Computed values

Crystal & Symmetry & Case & experiment & Theory & Remark & Result \\
\hline
BaCu2O2 & I4_1/amd & - & volume 16.48 Å³/atom (diffraction) & rigid-ion Morse (force field) & doubtful: it relaxed to a cell whose proportions differ from the given one's by over 8% & volume 16.0 Å³ per atom \\
MgZn2Ga3 & Cmmm & - & - & r2SCAN & - & energy of formation 0.01 eV per atom \\
Ni2CuAl2 & P3m1 & - & - & PET-OMat-S (machine-learned potential) & - & shear modulus (Hill average) 51.16 GPa; Young's modulus (Hill average) 136.1 GPa; elastic constant C11 209.4 GPa; elastic constant C12 110.7 GPa; elastic constant C13 76.53 GPa; elastic constant C33 258.7 GPa \\
KNa2ZnH5 & Immm & (001) in-plane biaxial strain of -1.5% & - & r²SCAN+D3(BJ)-ATM & - & static permittivity 12.3 \\
ZrAuCuSn & F-43m & - & - & rMS-RPBEl & doubtful & mean Fermi velocity 4.504 10⁵ m/s \\
GeNb2SiSb2 & P-4m2 & - & - & r²SCAN+D3(BJ) & - & density of states within about 0.2 eV of the Fermi level 0.173 states/eV per atom \\
Ru4RhAg & P-6m2 & - & - & PET-MAD-S 1.6 (machine-learned potential) & - & energy of formation 0.14 eV per atom \\
HfTi2Ir9 & P-3m1 & - & - & PET-OMAD-S (machine-learned potential) & - & bulk modulus 281 GPa \\
CuAg2C3N3S3 & Cm & +1.2% biaxial strain in the (001) plane & - & r2SCAN & - & energy relative to the unstrained cell 0.780 meV/atom; mean in-plane stress, positive in tension 0.498 GPa \\
TiNb2V & F-43m & - & - & r2SCAN & - & density of states within about 0.2 eV of the Fermi level 1.867 states/eV per atom; mean Fermi velocity 3.563 10⁵ m/s; Drude plasma energy (mean over directions) 6.845 eV; resistivity times mean free path, ρλ (mean over directions) 4.293 10⁻¹⁶ Ω m² \\
CaZrBi2 & R-3m & -1.2% [1-100] uniaxial strain & - & r²SCAN-L & - & density of states within about 0.2 eV of the Fermi level 0.244 states/eV per atom; mean Fermi velocity 5.199 10⁵ m/s \\
ScCuSe2 & P-421m & - & - & MACE-MPA-0 (machine-learned potential) & - & lowest optical phonon at the zone centre (negative if imaginary) 62.14 cm⁻¹ \\
Cd5SSeTe3 & R3m & +0.8% uniaxial strain along [0001] & - & LDA & - & volume 30.5 Å³ per atom \\
V2Ir3Al & P4/mmm & - & - & SevenNet-l3i5 (machine-learned potential) & - & energy of formation -0.62 eV per atom \\
BiInSb2Se6 & R3m & - & - & r²SCAN+D4 & - & calculated smallest direct gap 0.492 eV \\
Li2BaTiO4 & I-42m & +1.5% uniaxial deformation along [001], cell otherwise fixed & - & HSE06 & - & calculated smallest direct gap 6.189 eV \\
CaInFeF6 & P312 & - & - & SevenNet-l3i5 (machine-learned potential) & - & elastic constant C44 8.00 GPa; Poisson's ratio (Hill average) 0.346; longitudinal speed of sound in a polycrystal 3.471 km/s; transverse speed of sound in a polycrystal 1.684 km/s; elastic Debye temperature 213.4 K \\
ScMn3Pb2 & P-3m1 & - & - & PBEsol+SOC & not the ground state & net moment 1.03 μB per atom \\
BaCdOPo & P6_3mc & ε_biax = +2.25% in the (10-10) plane, all other strains zero & - & r2SCAN & doubtful & static permittivity 14.2 \\
Ti2VAlN2 & Imm2 & - & - & HISS & doubtful: the average over energy may be far from the value at the Fermi level itself, and can even change the other way & density of states within about 0.2 eV of the Fermi level 0.382 states/eV per atom \\
SrCd2F6 & P-31m & - & - & vdW-DF3-opt2 & - & energy of formation -2.81 eV per atom \\
Nb11Os & Immm & at 12 GPa & - & GFN1-xTB (tight binding) & - & volume 16.9 Å³ per atom \\
InAlN2 & I-42d & - & - & BEEF-vdW & - & volume 13.1 Å³ per atom \\
Ni9Fe2Sn & Immm & - & - & PET-OMat-S (machine-learned potential) & - & transverse speed of sound in a polycrystal 2.927 km/s; elastic Debye temperature 429.8 K \\
LaTiBiO6 & P312 & - & - & DD-r²SCANH+SOC & - & calculated band gap 4.11 eV \\
InGaSb2 & P-4m2 & +3.6% shear strain between [110] and [001] & - & PBEsol & - & energy relative to the unstrained cell 3.708 meV/atom; shear stress 1.077 GPa \\
L21 ScAg2In & - & - & - & LDA (VWN) & - & density of states within about 0.2 eV of the Fermi level 0.408 states/eV per atom; mean Fermi velocity 6.173 10⁵ m/s \\
Ba2SrS3 & P-3m1 & - & - & WC & - & hole mass (harmonic mean over directions) 0.515 m_e \\
AuAlS2 & C2/c & (001) in-plane biaxial strain of +0.75% & - & GW (G0W0@HSE06) & - & calculated smallest direct gap 2.152 eV \\
Pb2Ti3O8 & C2/m & (010) in-plane biaxial strain of +1.5% & - & r2SCAN & - & lowest optical phonon at the zone centre (negative if imaginary) 68.79 cm⁻¹; mean electronic relative permittivity 5.457; long-wavelength refractive index (mean over directions) 2.336 \\
LiCu2SbS4 & I-42m & - & - & HSE06 & - & energy of formation -0.54 eV per atom \\
Ti4ZnInP2 & P-6m2 & - & - & rVV10+U & - & volume 18.2 Å³ per atom \\